crystal	symmetry	case	functional	remark	result	experiment
La2RuAlO6	P4/mmm	-	DFT-PBEsol	-	mean atomic volume 11.4 A^3/atom	-
ZrPdS4	P2/m	-1.2% biaxial strain in the (100) plane	rVV10	-	E(ε) − E(0) 2.416 meV/atom; mean in-plane normal stress in the tension-positive convention -1.549 GPa	-
CoNiGeSi	P21	-2.4% uniaxial strain along [100]	DFT-PBE	-	longest Co–neighbour distance in the first coordination sphere 2.927 Å; average transverse strain 0.862 %	-
Cu2PF	P-4m2	-	revPBE	-	mean atomic volume 15.0 A^3/atom	-
Sr3CdMn4O8	Pmmm	-	PBE+U	-	magnetic moment 1.10 μB/atom	-
SnGeO4	Cmmm	+0.75% shear strain between [010] and [001]	rigid-ion Morse (force field)	-	lowest optical-branch frequency at the BZ center (negative for an imaginary mode) 165.9 1/cm	-
Mo2SSe3	-	sheet	DFT-PBEsol	-	computed direct gap E_g,dir 1.601 eV	-
Sc5Ga2N7	C2/m	-	SevenNet-l3i5 (machine-learned potential)	-	B_0 192 GPa	-
ilmenite NiTiO3	R-3	+2.4% biaxial strain in the (0001) plane	DFT-PBE	-	out-of-plane strain ε_⊥ for the (0001) orientation -2.066 %	-
ZrTiSi2	Pmc21	-	DFT-r2SCAN	-	longest Ti–neighbour distance in the first coordination sphere 2.818 Å	-
Ge5Si	Imm2	+1.5% biaxial strain in the (001) plane	DFT-r2SCAN	-	unit-cell edge length a 4.043 Å; b lattice parameter 12.12 Å; lattice constant c 5.568 Å; mass per unit volume 4.762 g/cm3; average nearest-neighbor distance ⟨d_NN⟩ 2.435 Å; shortest Si–neighbor distance in the first coordination shell 2.416 Å	-
Tl3PBr6	Fm-3m	-	DFT-PBE	-	mass per unit volume 5.182 g/cm3; average nearest-neighbor distance ⟨d_NN⟩ 2.912 Å; unit-cell edge length a 11.29 Å; average distance from the Tl site to the atoms in its nearest-neighbour shell 3.813 Å	-
Ta2N2PCl	Pc	+1% biaxial strain in the (010) plane	DFT-PBE	-	longest P–neighbour distance in the first coordination sphere 2.543 Å; out-of-plane strain ε_⊥ for the (010) orientation -0.533 %	-
LiAgH2	R-3m	-	DFT (LDA)	-	lowest optical-branch frequency at the BZ center (negative for an imaginary mode) -391.1 1/cm	-
3R-NbS2	-	-	GFN1-xTB (tight binding)	-	mean density of states in a window of roughly ±0.2 eV centred on E_F 1.400 states/eV per atom; ⟨v_F⟩ 1.159 10⁵ m/s	-
ZrSSe	C2/m	+1.5% uniaxial strain along [010], other dimensions held	PET-OMat-S+D3(BJ) (machine-learned potential)	-	lowest optical-branch frequency at the BZ center (negative for an imaginary mode) 67.11 1/cm	-
ordered Sn0.5Si0.5O2	Pc	+3% uniaxial strain along [010]	DFT-r2SCAN	-	electron effective mass m* 0.57 mₑ	-
CsTlF3	Fm-3m	-	DFT-PBEsol	-	hole eff. mass (directional harmonic avg.) 0.917 mₑ	-
Ta2WN3	P-6	-	DFT (LDA)	-	computed band gap 0.00 eV	-
klockmannite CuSe	-	started as P63/mmc	DFT-r2SCAN	doubtful: it includes the strain energy of another functional's geometry	formation energy from the elements -0.19 eV/atom	formation enthalpy = -39.5 kJ/mol (α, 298.15 K, direct synthesis calorimetry)
MnCoGeSi	P21	+1% biaxial strain in the (001) plane	DFT-PBEsol	-	magnetic moment 0.42 μB/atom	-
CoNiCu	I4mm	-	EAM (force field)	-	mean atomic volume 11.3 A^3/atom	-
TiOS	P-4m2	-	DFT (LDA)	-	mean atomic volume 16.4 A^3/atom	-
B-type Y2O3	-	-	DFT-PBE	-	B_0 142 GPa	bulk modulus = 155 GPa (powder, pressure-volume equation of state)